DFT results

compound; space group; case; functional; remark; result; expt.
AlBP2; C2/m; -; rev-vdW-DF2; -; volume 15.1 Å³ per atom; -
MgCdCl4; -; sheet, +4% uniaxial strain in its plane, at right angles to a shortest lattice vector, other dimensions held; PBEsol; -; lowest optical phonon at the zone centre (negative if imaginary) 68.62 cm⁻¹; -
CsCl-type AlPd; -; +1.6% uniaxial strain along [110], other dimensions held; MEAM (force field); -; "energy relative to the unstrained cell 2.360 meV/atom; uniaxial stress, positive in tension 3.497 GPa"; -
Al2InO6Sc; R3; -; PBEsol; doubtful; hole mass (harmonic mean over directions) 4.759 m_e; -
beta-quartz O2Si; -; +1.5% uniaxial strain along [1-100]; PBEsol; -; "lattice constant a 5.162 Å; lattice constant c 5.543 Å; density 2.360 g/cm³; mean distance to the nearest neighbour 1.627 Å; shortest distance from Si to its first shell of neighbours 1.625 Å; longest distance from Si to its first shell of neighbours 1.628 Å"; unstrained O2Si (β-quartz, P6222): a = 5.01, c = 5.47 Å (high-temperature phase), density 2.53 g/cm³ (high-temperature phase)
MgO2Zn; R3m; +1.5% biaxial strain in the (0001) plane; PBE; -; static dielectric constant 8.2; -
SSeW; Cm; +1.5% uniaxial strain along [010]; PBE+D3(BJ); doubtful; electron effective mass 0.51 electron masses; -
GaIn4N6Y; Cm; -; PBEsol; -; electron effective mass 0.11 electron masses; -
V2CrCo6Ni3; R-3m; -; PBE; -; calculated gap between filled and empty bands at the mesh's k-points, which can be wider than the band gap (0 if under 0.1 eV) 0.00 eV; -
Ru2CoNiGe4; R-3m; -; PBEsol; -; "density 9.705 g/cm³; mean distance to the nearest neighbour 2.544 Å; lattice constant a 4.177 Å; lattice constant c 20.73 Å; mean distance from the Ge site to its first shell of neighbours 2.681 Å"; -
brannerite-type O6V2Zn; -; -; r2SCAN; -; volume 11.0 Å³ per atom; O6V2Zn (C2): volume 11.07 Å³/atom (diffraction)
MoSi6W2; C222; +2% biaxial strain in the (001) plane; PBEsol; -; "longest distance from W to its first shell of neighbours 2.718 Å; strain normal to the (001) plane -1.226 %"; -
HfSiC2; Pm; -; PET-OMat-S (machine-learned potential); -; volume 12.5 Å³ per atom; -
CdO2Zn; R3m; -; PBE; -; "lattice constant a 3.428 Å; lattice constant c 17.23 Å; density 5.962 g/cm³; mean distance to the nearest neighbour 2.049 Å; shortest distance from Zn to its first shell of neighbours 1.967 Å; longest distance from Zn to its first shell of neighbours 2.069 Å"; -
Ti; I4/mmm; -; r2SCAN; -; "density of states within about 0.2 eV of the Fermi level 1.949 states/eV per atom; mean Fermi velocity 3.151 10⁵ m/s"; -
HfN2Zr; P-6m2; P-6m2 order with 17% unlike pairs; LDA; -; calculated band gap 0.00 eV; -
CaSnO2; P4mm; -; PBE; -; calculated smallest direct gap 1.832 eV; -
RuTi; Pm-3m; at 3 GPa; optB88-vdW; -; volume 14.3 Å³ per atom; RuTi (Pm-3m) at ambient pressure: volume 14.47 Å³/atom (diffraction)
AuBi2Mn2Ni; R3m; -; PET-OMat-S (machine-learned potential); -; lowest optical phonon at the zone centre (negative if imaginary) 46.24 cm⁻¹; -
Co2P2Sr; I4/mmm; -; PBEsol; -; volume 15.9 Å³ per atom; volume 16.71 Å³/atom (diffraction)
LiNRu; P6_3mc; +0.8% biaxial strain in the (0001) plane; TPSS; -; "energy relative to the unstrained cell 2.090 meV/atom; mean in-plane stress, positive in tension 3.316 GPa"; -
LiAu2; P-3m1; +3.6% biaxial strain in the (0001) plane, other dimensions held; SevenNet-l3i5 (machine-learned potential); without LO-TO splitting; highest zone-center phonon 371 cm⁻¹; -
Bi2CsF8Rb; P2/m; +1% biaxial strain in the (010) plane; PBEsol; -; volume 19.1 Å³ per atom; -
MoReS4; -; two-dimensional crystal; PBEsol; -; work function 4.52 eV; -
rutile MnO2; -; -; optB86b-vdW; not the ground state; magnetic moment 1.00 μB per atom; -
Cl2KRb; P4/mmm; -2.4% uniaxial strain along [001], other dimensions held; PBE+SOC; -; "energy relative to the unstrained cell 2.514 meV/atom; uniaxial stress, positive in tension -1.155 GPa"; -
CsCl-type MgTl; -; +1.5% biaxial strain in the (001) plane; r2SCAN; -; lowest optical phonon at the zone centre (negative if imaginary) 142.0 cm⁻¹; -
HfN6Ti2Zr3; Cm; -0.5% biaxial strain in the (001) plane; PBEsol; -; "longest distance from Ti to its first shell of neighbours 2.247 Å; strain normal to the (001) plane 0.335 %"; -
Ta2VC3; C2/c; +1.12% shear strain between [100] and [010]; r2SCAN; -; "mean distance to the nearest neighbour 2.135 Å; shortest distance from V to its first shell of neighbours 2.088 Å; longest distance from V to its first shell of neighbours 2.287 Å"; -
BaNbO2S; P4/mmm; -; LAK; -; formation energy -2.43 eV per atom; -
HfO4Zr; Pc; +0.5% biaxial strain in the (001) plane; PET-OMat-S (machine-learned potential); -; volume 11.5 Å³ per atom; -
Ba2TiZrO6; P4/mmm; -; PBEsol; -; "lattice constant a 4.106 Å; lattice constant c 8.141 Å; density 6.169 g/cm³; mean distance to the nearest neighbour 2.175 Å; shortest distance from Ba to its first shell of neighbours 2.832 Å; longest distance from Ba to its first shell of neighbours 2.951 Å"; -